Simulation summary

LiMoN2 (space group R3m), (0001) surface by r2SCAN+rVV10 -> E_surf 1.38 J/m2
WO3 (space group Pnma) by HSE -> calculated band gap 2.60 eV [experiment: WO3 (P21/c): band gap 2.7 eV]
InSb at a strain of −0.7% by VASP (HSE06, coarse mesh) -> direct electron Auger coefficient Cn (log10) -26.11 cm⁶/s, log10(direct Auger coefficient Cp) -26.21 cm⁶/s, intervalley separation from Γ to the lowest X or L valley 0.665 eV
Sn3Ir2RuTh3 (space group P-62m) by r²SCAN -> average volume per atom 22.6 A^3/atom
calcite-type InBO3 (space group R-3c) by vdW-DF-cx -> mass density 5.47 g/cm³, energy above the convex hull of competing phases -76 meV/atom
Pd4Se (space group P-421c) by r²SCAN -> total magnetic moment per atom 0.00 μ_B/atom
Gd3Sc3IrPd2 (space group P-62m) by r²SCAN -> formation energy per atom -0.68 eV per atom
SiO2: α-quartz with 1 F and 2 H added, in charge state −1, structure 788a4e by our DFT code (PBEsol) -> ΔE vs. initial structure -1.13 eV
Si, doped with 10^16.1 cm⁻³ In and 10^20 cm⁻³ Sn, grown at 750 °C with 10^0 bar of hydrogen by VASP (PBEsol with hybrid band edges) (remark: in holes, at the solubility limit) -> common logarithm of the doping limit per cubic centimetre 15.24
zinc molybdenum oxide (space group P2/c) by r2SCAN+rVV10 -> mass density 5.79 g/cm³, energy above the convex hull of competing phases -60 meV/atom, cohesive energy Ec 5.21 eV per atom [experiment: ZnMoO4 (P-1): density 4.34 g/cm³]
NiLa (space group Cmcm) by GGA-PBE -> calculated band gap 0.00 eV [experiment: band gap 0 eV (a metal, no gap)]
SrCa2SnO (space group P4/mmm), (110) surface by r²SCAN -> VBM depth below vacuum 2.12 eV
calcium tetrafluoroberyllate (space group I41/amd) by r²SCAN -> calculated minimum vertical gap between the valence and conduction bands 8.95 eV
defect chalcopyrite CdGa2S4 (space group I-4) by GW (G₀W₀@r2SCAN) -> calculated band gap 3.78 eV [experiment: band gap 3.44 eV]
SnSe, doped with 10^19.03 cm⁻³ Na, grown at 380 °C with anion share 1 and 10^−2 bar of hydrogen, annealed at 250 °C by VASP (PBEsol) -> log10 of the hole concentration in cm⁻³ 19.81, log10 of the solubility limit in cm⁻³ 20.46, supersaturation expressed as a chemical potential difference -0.338 eV
KAg3S2 (space group C2/m) by r²SCAN -> formation energy per atom -0.49 eV per atom